Computed values

Formula, Symmetry, Case, Functional, Remark, Result, experiment
In, Im-3m, -, PBEsol+SOC, -, volume 25.8 Å^3/atom, In (I4/mmm): volume = 26.02 Å³/atom (diffraction)
rhombohedral YAlO3, No. 167, -, PBEsol, doubtful, total (electronic + ionic) dielectric constant 56.5, YAlO3 (Pnma): static permittivity = 16 (298 K)
K2VSi3O9, R3, -, PBE+U, -, magnetization M 0.07 Bohr magnetons per atom, -
LaYH6O6, P-6, +1.2% biaxial strain in the (0001) plane, r2SCAN, -, effective mass of electrons 0.60 m_0, -
SnS2, -, sheet, HSE06, -, ionization potential (IP) 7.34 eV, -
tetragonal WTa2, No. 139, in the WMo2 lattice, r2SCAN, -, DOS near EF (about ±0.2 eV) 0.823 states/eV per atom; ⟨vF⟩ 6.054 10⁵ m/s, -
hexagonal ScN, No. 186, in the InN lattice, WC, -, calculated minimum vertical band gap 2.845 eV, "unstrained ScN (rock-salt, Fm-3m): smallest direct gap = 2.1 eV"
Sb2S3, -, atomically thin sheet, revPBE+D3(BJ), -, E_vac − E_CBM 4.27 eV, -
tetragonal PbRu2SnO6, No. 123, 8 GPa, PBEsol, -, DOS near EF (about ±0.2 eV) 0.943 states/eV per atom, -
rhombohedral RuCo3GeSi3, No. 146, -1.5% equibiaxial strain in (0001), PBEsol, -, lattice strain perpendicular to the (0001) planes 1.270 %, -
rhombohedral ZnSnN2, No. 160, -, PET-OMAD-S (machine-learned potential), -, volume 13.5 Å^3/atom, -
rhombohedral BiFeO3, R3c, at 5 GPa, HSE06, -, magnetization M 0.00 Bohr magnetons per atom, "BiFeO3 (perovskite): saturation moment per atom = 0.01 μB (in a saturating field, 5 K, weak ferromagnetism of canted antiferromagnet, epitaxial film, SQUID magnetometry)"
tetragonal KMgYN2, No. 115, 3 GPa, PBEsol, doubtful, harmonic mean of the directional hole effective masses 2.598 m_0, -
orthorhombic NaSbSTe, No. 25, 4 GPa, PBE+D3(BJ), -, calculated band gap Eg 0.00 eV, -
trigonal BaMg2P2, No. 164, "+2.25% (0001) biaxial strain, out-of-plane dimension fixed", optB88-vdW, -, effective mass of electrons 0.40 m_0, -
HfGeSi2O8, P3m1, -, BLYP, -, harmonic mean of the directional hole effective masses 1.721 m_0, -
monoclinic Ba2SiN2Cl2, No. 12, -, SevenNet-0 (machine-learned potential), -, volume 26.6 Å^3/atom, -
trigonal CsRbSnF6, No. 156, +2% equibiaxial strain in (10-10), GW (G0W0@PBE), -, calculated minimum vertical band gap 9.277 eV, -
CdZn2O3, Cm, +3% uniaxial strain along [100], HSE06@PBE, -, calculated band gap Eg 1.73 eV, -
MgCd2Se2Te, P3m1, -, PBEsol, -, volume 29.5 Å^3/atom, -
cubic CdNiO2, No. 227, -, PBE, -, largest atomic spin magnetic moment 1.529 μ_B, -
monoclinic Li4Cu2Fe2O7, No. 15, -, PBE+U, -, formation energy per atom -1.69 eV per atom, -
monoclinic TaCrP8, No. 5, -1% equibiaxial strain in (001), PBEsol, -, volume 15.5 Å^3/atom, -
orthorhombic ordered WSi1.5Ge0.5, No. 38, +2.4% equibiaxial strain in (001), PBEsol, -, DOS near EF (about ±0.2 eV) 0.117 states/eV per atom; energy relative to the unstrained structure 23.59 meV atom⁻¹; ⟨σ∥⟩ (tension positive) 10.99 GPa, -
trigonal TaMoW2CN3, No. 156, -, SevenNet-l3i5 (machine-learned potential), -, formation energy per atom -0.31 eV per atom, -
monoclinic ZnAl2SnN4, No. 6, -, PET-OMat-S (machine-learned potential), -, volume 12.2 Å^3/atom, -
tetragonal TaRuCoAl, No. 99, +0.75% equibiaxial strain in (001), PBEsol, -, DOS near EF (about ±0.2 eV) 0.541 states/eV per atom; ⟨vF⟩ 3.301 10⁵ m/s; energy relative to the unstrained structure 2.008 meV atom⁻¹; ⟨σ∥⟩ (tension positive) 3.085 GPa, -
SiGe, Pmma, -2% biaxial strain in the (010) plane, GFN1-xTB (tight binding), without LO-TO splitting, ω_max(Γ) 463 cm⁻¹, "Si0.5Ge0.5 (diamond-type random alloy, Fd-3m): highest zone-centre phonon = 490 cm⁻¹ (film, 300 K, Raman scattering)"
tetragonal CuO, No. 131, +2% equibiaxial strain in (001), LDA, -, calculated band gap Eg 0.00 eV, -
Hf2NbMoC4, R3m, -, optB88-vdW, -, volume 11.6 Å^3/atom, -
rocksalt ZnO, No. 225, [110] axis strained uniaxially by +1%, PBEsol, -, "energy relative to the unstrained structure 0.532 meV atom⁻¹; σ (uniaxial, tension positive) 1.858 GPa", -
In2AlP2As, P3m1, -, LDA, -, effective mass of electrons 0.06 m_0, -